Simulation summary

monoclinic ordered Sn0.5Si0.5S2 (space group C2, no. 5)
functional: SCAN
remark: doubtful
directionally averaged hole effective mass (harmonic mean): 1.490 m0

tetragonal TiPbO2S (space group P4mm, no. 99)
functional: r²SCAN
directionally averaged hole effective mass (harmonic mean): 0.517 m0

SnCSi2O8 (space group Immm)
functional: PBE
directionally averaged hole effective mass (harmonic mean): 1.681 m0

orthorhombic Zn2SnCdO4 (space group Imm2, no. 44)
functional: PBE+D3(BJ)
directionally averaged hole effective mass (harmonic mean): 0.374 m0

hexagonal TiSiC2 (space group P63mc, no. 186), uniaxial strain ε = -1.5% along [1-100]
functional: PW91
directionally averaged hole effective mass (harmonic mean): 0.531 m0

Na4SrTe2F2 (space group P4/mmm)
functional: LDA
directionally averaged hole effective mass (harmonic mean): 0.967 m0

ZB InP
functional: PBE
directionally averaged hole effective mass (harmonic mean): 0.101 m0
measured: hole mass 0.6 m_e (298 K, density-of-states)

trigonal Al3PAs2 (space group P3m1, no. 156)
functional: mBJ
directionally averaged hole effective mass (harmonic mean): 0.347 m0

orthorhombic SnI2 (space group Pnma, no. 62)
functional: r2SCAN+rVV10
directionally averaged hole effective mass (harmonic mean): 1.158 m0

rhombohedral FeBi2ScO6 (space group R3, no. 146), (0001) plane strained biaxially by +2%
functional: PBE+U
remark: doubtful
directionally averaged hole effective mass (harmonic mean): 1.645 m0

orthorhombic SnGeSi2O8 (space group Pmmm, no. 47), uniaxial strain ε = +1.6% along [010]
functional: LDA
directionally averaged hole effective mass (harmonic mean): 1.442 m0

orthorhombic PbCsBr3 (space group Amm2, no. 38), [010] axis strained by +2.4%, remaining dimensions unchanged
functional: LDA
directionally averaged hole effective mass (harmonic mean): 0.211 m0
measured: unstrained PbCsBr3 (Pnma): hole mass 0.26 m_e (angle-resolved photoelectron spectroscopy)

HfTi3O8 (space group Cm), at 10 GPa
functional: GFN1-xTB (tight binding)
remark: doubtful
directionally averaged hole effective mass (harmonic mean): 2.636 m0

tetragonal HfZnCu2Se4 (space group I-42m, no. 121), P = 4 GPa
functional: PBEsol
remark: doubtful
directionally averaged hole effective mass (harmonic mean): 1.063 m0

tetragonal ordered Hf0.75Ti0.25S2 (space group I-42m, no. 121)
functional: PBEsol
directionally averaged hole effective mass (harmonic mean): 0.476 m0

GeSi9 (space group Cm)
functional: r²SCAN
directionally averaged hole effective mass (harmonic mean): 0.211 m0